Within DFT (r2SCAN), Ca2Ir (Fm-3m) is found to have a V/N of 27 Å³ per atom.
Pt2Cu3 (R-3m) (+2.4% biaxial strain in the (0001) plane) was studied in r2SCAN+D3(BJ), where its V/N equals 13 Å³ per atom.
CrCu4In (F-43m) was studied in GAM, where its V/N equals 15 Å³ per atom.
AuSn (I4/mmm) was studied in vdW-DF3-opt2, where its V/N equals 23 Å³ per atom. Experimentally, AuSn (P63/mmc) has a volume of 22.35 Å³/atom (diffraction).
Within optB88-vdW, Cs2InGaSe4 (C2) is found to have a V/N of 35 Å³ per atom.
Pt5Pd (Cmmm) was studied in DFT (r2SCAN), where its V/N equals 15 Å³ per atom.
CdGeSe2 (P4/mmm) was studied in hybrid DFT (HSE06), where its V/N equals 23 Å³ per atom.
Cd4Cl3FAt4 (I-42m) was studied in rVV10, where its V/N equals 29 Å³ per atom.
Within rigid-ion Morse (force field), Sr2Co3O5 (Immm) is found to have a V/N of 13 Å³ per atom.
Within DFT (PBEsol), Rb2AgRhH6 (P-3m1) is found to have a V/N of 16 Å³ per atom.
Within r2SCAN+D3(BJ)-ATM, CaAu2SiSTe3 (Cm) is found to have a V/N of 28 Å³ per atom.
Within DFT (PBEsol), CoPd2Al3 (P-3m1) is found to have a V/N of 13 Å³ per atom.